| crystal | symmetry | case | observed | functional | remark | result |
|---|---|---|---|---|---|---|
| Sc₂ZrAs₂Se₂ | Pmmm, No. 47 | - | - | LDA | - | electronic DOS in a window of about ±0.2 eV centered on the Fermi energy 0.378 states/eV per atom |
| tetragonal BaC₂ | I4/mmm, No. 139 | - | density 3.9 g/cm³ (X-ray density), a = 4.39, c = 7.05 Å | PBE | - | ρ_calc 3.794 g/cm³; mean nearest-neighbour distance 1.844 Å; cell parameter a 4.408 Å; lattice parameter c 7.269 Å; average distance from the Ba site to its 10 nearest neighbors 3.145 Å |
| rock-salt TiN | - | - | - | PBE | without LO-TO splitting | highest phonon wavenumber at q = 0 (without LO–TO splitting) 505 cm⁻¹ |
| WTeSe | - | 2D form, +0.75% biaxial strain in its plane | - | HSE03 | - | conduction band minimum below the vacuum level 3.36 eV |
| RhCu | R-3m | at 12 GPa | - | r2SCAN | - | ρ_calc 11.30 g/cm³; mean nearest-neighbour distance 2.564 Å; closest interatomic contact involving rhodium 2.564 Å |
| NdFeNi₄ | P6̄m2, No. 187 | -1.2% uniaxial strain along [0001] | unstrained NdFeNi4 (P6/mmm): saturation moment per atom 0.895 μB | PBEsol | - | magnetic moment 1.11 μB/atom |
| cristobalite-type BAsO₄ | I4̄, No. 82 | +3% uniaxial strain along [110], other dimensions held | - | PBE | - | lowest Γ-point phonon frequency excluding acoustic modes (imaginary reported as negative) 186.7 cm⁻¹ |
| Cd2SSe | P-4m2 | -1% uniaxial strain along [100] | - | HSE06@PBE | - | theoretical minimum direct band gap 1.471 eV |
| Mg₃Zn₅SSe₇ | Pm, No. 6 | +3% biaxial strain in the (010) plane | - | PET-OMat-S (machine-learned potential) | - | E(ε) − E(0) 13.13 meV/atom; avg. in-plane stress (+ = tension) 2.820 GPa |
| LaScO3 | P3m1 | at 6 GPa | LaScO3 (Pnma) at ambient pressure: static permittivity 30 (298 K) | PBEsol | - | εs 21.1 |
| NiPt2 | Fm-3m | - | - | r2SCAN | - | magnetic moment 0.70 μB/atom |
| perovskite-type RbNbO3 | Amm2 | - | - | AM05 | - | theoretical minimum direct band gap 3.199 eV |
| CsSbP2 | Fd-3m | - | - | LDA | - | electronic DOS in a window of about ±0.2 eV centered on the Fermi energy 0.867 states/eV per atom |
| CdIn₂Se₂Te₂ | C2, No. 5 | - | - | SevenNet-l3i5 (machine-learned potential) | - | ΔEf -0.49 eV atom⁻¹ |
| cubic KBH₄ | F4̄3m, No. 216 | - | - | HSE06@PBE | - | theoretical energy band gap 7.45 eV |
| LaAgBiSb | P4/nmm, No. 129 | - | - | PBEsol | - | theoretical energy band gap 0.00 eV |
| CoNiGeSi | Pmc2₁, No. 26 | -1.5% biaxial strain in the (100) plane | - | PBE | - | theoretical energy band gap 0.00 eV |
| LaBiAl₂O₆ | P4/nbm, No. 125 | - | - | PBEsol | - | mean atomic volume 10.7 Å^3/atom |
| Mg₂AsCl | R3m, No. 160 | - | - | vdW-DF | - | lowest Γ-point phonon frequency excluding acoustic modes (imaginary reported as negative) 47.70 cm⁻¹ |
| zincite (ZnO) | - | -1.5% biaxial strain in the (0001) plane | unstrained ZnO (wurtzite, P63mc): a = 3.249, c = 5.207 Å (298 K, natural zincite), density 5.675 g/cm³ (298 K, X-ray) | PBEsol | - | cell parameter a 3.183 Å; lattice parameter c 5.294 Å; ρ_calc 5.818 g/cm³; mean nearest-neighbour distance 1.960 Å; shortest O nearest-neighbour distance 1.960 Å; distance from oxygen to the furthest atom in its first coordination sphere 1.964 Å |
| Ge2SiN4 | P21/m | +3% biaxial strain in the (001) plane, other dimensions held | - | HSE06@PBE | - | theoretical minimum direct band gap 4.053 eV |
| Co₂PtNi | Cmmm, No. 65 | - | - | PBE | - | mean atomic volume 12.3 Å^3/atom |
| Al4P3As | P-4m2 | - | - | PBE | - | C13 58.01 GPa; C33 119.5 GPa; C44 58.07 GPa; Hill-averaged Poisson ratio 0.259; HV (empirical estimate) 6.830 GPa; longitudinal wave velocity of the polycrystalline aggregate 7.226 km/s |
| Y3Sc5N8 | Cmm2 | - | - | HSE03 | - | theoretical energy band gap 0.71 eV |
| Ba2ZrTiO6 | Pmm2 | -3% biaxial strain in the (001) plane | - | SevenNet-0+D3(BJ) (machine-learned potential) | - | E(ε) − E(0) 24.63 meV/atom; avg. in-plane stress (+ = tension) -8.806 GPa |
| Hf₃Si₃N₈ | P6̄, No. 174 | - | - | PET-OMAD-S+D3(BJ) (machine-learned potential) | - | C44 47.90 GPa; Hill-averaged Poisson ratio 0.357; longitudinal wave velocity of the polycrystalline aggregate 5.424 km/s; polycrystalline transverse sound velocity 2.560 km/s; θD from elastic constants 363.3 K |
| In₂SeS | R3m, No. 160 | - | - | PBE+D3 | - | electron effective mass 0.10 m_0 |
| PbSn4Te5 | I4/mmm | - | - | PBEsol | - | cell parameter a 4.473 Å; lattice parameter c 31.59 Å; ρ_calc 6.935 g/cm³; mean nearest-neighbour distance 3.140 Å; shortest Sn nearest-neighbour distance 3.127 Å; distance from tin to the furthest atom in its first coordination sphere 3.168 Å |
| TiIrO₄ | Cmmm, No. 65 | - | - | PBE | doubtful: it includes the strain energy of another functional's geometry | ΔEf -1.85 eV atom⁻¹ |
| PtSSe | - | sheet, +1.2% biaxial strain in its plane | - | HSE06@PBE | - | theoretical energy band gap 2.17 eV |
| CuNbO3 | R3c | - | CuNbO3 (C2/m): smallest direct gap 2.09 eV (powder, diffuse reflectance) | HSE03 | - | theoretical minimum direct band gap 1.798 eV |
| Al₃InP₄ | P4̄3m, No. 215 | +1% uniaxial strain along [001], other dimensions held | - | PBE+D3(BJ) | - | lowest Γ-point phonon frequency excluding acoustic modes (imaginary reported as negative) 90.96 cm⁻¹ |